We ran AM05 on a (110) slab of tetragonal TiNbRu2 [P4/mmm] (t_film = 4.3 Å) (remark: doubtful: it includes the strain energy of another functional's geometry) and found that its surface energy σ is 2.5 J m-2. When a nanosheet of Al4InGaTe2Se4 is calculated with HSE06@PBE (remark: doubtful), the ionization energy is 5.9 eV. We ran r²SCAN on a (100) slab of orthorhombic ordered AlP0.8As0.2 [Imm2] (t_film = 7.8 Å) and found that its average nearest-neighbour interatomic distance is 2.337 Å, its slab thickness d between the centres of the outermost atoms is 6.486 Å and its shortest interatomic distance is 2.313 Å. In experiments on bulk VB2 (P6/mmm), the band gap is 0 eV (a metal, no gap). We ran r²SCAN on a (11-20) slab of AlB2-type vanadium diboride [P6/mmm] (t_film = 7.5 Å) and found that its theoretical energy band gap is 0.0 eV. When a (010) slab of scotlandite (lead sulphite) (t_film = 10.8 Å) is calculated with LAK (remark: doubtful: it includes the strain energy of another functional's geometry), the surface energy σ is 0.5 J m-2. We ran PBEsol on a nanosheet of ordered BiBr2.5Cl0.5 (remark: doubtful: the cell and its end members may not have kept one structure) and found that its alloy formation energy referenced to the corresponding BiBr3 and BiCl3 sheets is 0.542 meV atom⁻¹. We ran PBEsol on a (001) slab of orthorhombic Au2AgSn [Cmcm] (t_film = 4.9 Å) and found that its surface energy σ is 0.7 J m-2. When a nanosheet of monoclinic Ga3SeS2 [C2/m] (1 layer thick) is calculated with SevenNet-l3i5+D3(BJ) (machine-learned potential), the cleavage energy E_cl is 0.3 J m-2.